r2SCAN+rVV10 and r2SCAN predicts that COS [R3m] has an electron polaron mass of 3.2 m_e.

r²SCAN predicts that the Mössbauer hyperfine parameters of 197Au in Au₂In₅Zr₄ [P2/m, #10] has a quadrupole splitting (Au) of 1.87 mm/s, a field gradient Vzz (Au) of 16.5 ×10²¹ V/m² and a field gradient's asymmetry (Au) of 0.65.

HSE06+SOC predicts that holes in O₄SnZr [I4̄m2, #119] has a Seebeck coefficient at 600 K (doping 1e+18 per cm³) of 850 μV/K, a Seebeck coefficient at 600 K (doping 1e+19 per cm³) of 652 μV/K, a Seebeck coefficient at 600 K (doping 1e+20 per cm³) of 455 μV/K and a Seebeck coefficient at 600 K (doping 1e+21 per cm³) of 271 μV/K.

r²SCAN predicts that La₃Y [P6̄m2, #187] has a field gradient Vzz (Y) of 2.53 ×10²¹ V/m² and a field gradient's asymmetry (Y) of 0.12.

HSE06 predicts that MnO₄V₂ [I4₁/a, #88] has a calculated least direct gap of 2.86 eV.

r²SCAN gives Cd4Al6O12S [I-43m] (at 300 K) a frequency below which heat is carried (50%) of 38 cm-1 and a frequency below which heat is carried (90%) of 122 cm-1.

r2SCAN+rVV10 gives CuGaS₂(110) (I4̄2d)/Si₃Ge(112) (P4̄m2) [diamond structure (110)] an interface dipole of -0.05 eV.

HSE06+SOC gives the interface of In₀.₃₇₅Al₀.₅₆₂₅Ga₀.₀₆₂₅N with In₀.₃₇₅Al₀.₁₈₇₅Ga₀.₄₃₇₅N, strained to ZnO (0001) (remark: this method failed a lab check: barrier for holes) a hole barrier from the first layer into the second of -0.243 eV.

optB88-vdW predicts that alpha-GeTe [R3m] has a bulk modulus of 33 GPa. In the lab, it shows a bulk modulus of 38.7 GPa (rhombohedral, ceramic, 300 K, derived from ultrasonic sound velocities).

r2SCAN+rVV10 with HSE06 band edges predicts that BaSiN₂(010) (Cmce) grown on ZnAs(010) (Pbca) has a valence offset (film less substrate) of 0.38 eV and a conduction offset (film less substrate) of 3.60 eV.

HSE06+SOC gives Cu₂S₄SnZn [P4̄2c, #112] a undoped Seebeck coefficient with scattering by density of states (600 K) of -1067 μV/K.

r2SCAN+rVV10 predicts that Ca(111) on a MoN(0001) (δ-MoN structure) substrate (remark: this method failed its lab check) has a work of adhesion (at most twice the metal's surface energy) of 1.25 J/m².

HSE06 predicts that Ba₄O₁₂Sn₃Sr [Im3̄m, #229] has a sizes of the largest moments within atomic spheres (O) of 0.40 μB.

r2SCAN with HSE06 band edges gives Ni(Ti) in O₆Pb₂TiZr [R3m, #160] (remark: this method failed its lab check on such levels) a transition level below conduction band (-2/-4) of 0.33 eV.

DD-RSH-CAM predicts that V(Sb) in PtSbSi [Pbca, #61] has a transition level above valence band (+1/0) of 0.06 eV and a transition level below conduction band (+1/0) of 0.10 eV.

r2SCAN+SOC predicts that Co₅MoTi₄ [P4/mmm, #123] has a magnetic anisotropy constant of 0.13 MJ/m³, a magnetic anisotropy energy of 0.022 meV per magnetic atom, a magnetic anisotropy field of 0.61 T, a magnetic hardness parameter of 0.75 and a bound on the energy product of 58 kJ/m³.

r²SCAN gives Au₂CaIn₅ [Immm, #71] a quadrupole coupling size (Au) of 130 MHz and a highest NQR line (Au) of 67.9 MHz.

r2SCAN+rVV10 with HSE06 band edges gives Sc(Sr) in P₃ScSr₃ [P2₁/c, #14] (crystallographic site 4e, x/a = 0.31, y/b = 0.74, z/c = 0.79) (remark: further charges may be stable) a unpaired electrons (charge -1) of 2.

r²SCAN predicts that the Mössbauer hyperfine parameters of 197Au in AuRhY₃ [P2₁/c, #14] has a quadrupole splitting (Au) of 2.28 mm/s, a field gradient Vzz (Au) of 20.4 ×10²¹ V/m² and a field gradient's asymmetry (Au) of 0.56.

r²SCAN gives Al₂FeRu [I4/mmm, #139] a plasma frequency of 4.03 eV, a rms Fermi velocity of 3.46 ×10⁵ m/s, a resistivity times mean free path of 12.1 ×10⁻¹⁶ Ω m², a lowest plasma frequency of 2.29 eV, a highest plasma frequency of 4.66 eV and a resistivity times mean free path along best axis of 9.08 ×10⁻¹⁶ Ω m².

r2SCAN+rVV10 gives AsIn₃Se₃ [Cm, #8] a rms displacement at 298 K (In, a) of 0.127 Å, a rms displacement at 298 K (In, b) of 0.127 Å, a rms displacement at 298 K (In, c) of 0.130 Å, a rms displacement at 298 K (As, a) of 0.113 Å, a rms displacement at 298 K (As, b) of 0.124 Å and a rms displacement at 298 K (As, c) of 0.116 Å.

HSE06 gives V(In) in CuAu-I ordered In₀.₅Ga₀.₅As a transition level above valence band (+3/+1) of 0.21 eV and a transition level below conduction band (+3/+1) of 0.49 eV.

r²SCAN predicts that In8Ga2Bi [C2/m] has an energy above hull of 91 meV/atom.

r²SCAN predicts that GeIrSe [P21/c] has a field gradient Vzz (Ir) of 14.7 ×10²¹ V/m² and a field gradient's asymmetry (Ir) of 0.24.

r²SCAN predicts that a GaN channel with an amorphous Ge₀.₉Ta₀.₁O₁.₇₆N₀.₂ dielectric (remark: a learned potential made the glass) has an insulator's optical permittivity of 2.883.

r2SCAN with HSE06 band edges gives Ba(La) in Ba₂LaO₆Ta [C2/m, #12] a transition level above valence band (0/-1) of 0.97 eV and a transition level below conduction band (0/-1) of 4.12 eV.

HSE06 gives the Ga(Zr)–Ga(Zr) complex in monoclinic O₂Zr a metastable transition level above valence band (0/-1) of 2.12 eV, a metastable transition level below conduction band (0/-1) of 3.16 eV, a metastable transition level above valence band (-1/-2) of 1.08 eV and a metastable transition level below conduction band (-1/-2) of 4.21 eV.

r2SCAN+SOC gives Y2MnSi2 [C2/m] an orbital moments (spins along b, Mn) of 0.009 μB and an orbital moments (spins along [1 0 0.96], Mn) of 0.007 μB.

r2SCAN+SOC predicts that CoMn₂S₈Ti₂ [C2/m, #12] has an orbital moments (spins along [−0.39 0 1], Co) of 0.063 μB, an orbital moments (spins along [−0.39 0 1], Mn) of 0.004 μB and an orbital moments (spins along b, Mn) of 0.004 μB.

r2SCAN with HSE06 band edges gives W(Ta) in MgO₆Ta₂ [Pbcn, #60] a transition level above valence band (-2/-3) of 5.40 eV and a transition level below conduction band (-2/-3) of 0.36 eV.

r²SCAN predicts that the Mössbauer hyperfine parameters of 197Au in AuZn₅Zr₆ [Immm, #71] has a quadrupole splitting (Au) of 0.07 mm/s, a field gradient Vzz (Au) of 0.62 ×10²¹ V/m² and a field gradient's asymmetry (Au) of 0.68.

r²SCAN gives CZr₂ [P3̄m1, #164] a field gradient Vzz (Zr) of 1.46 ×10²¹ V/m², a quadrupole coupling size (Zr) of 6.20 MHz, a highest NQR line (Zr) of 1.86 MHz and a field gradient Vzz (C) of 0.12 ×10²¹ V/m².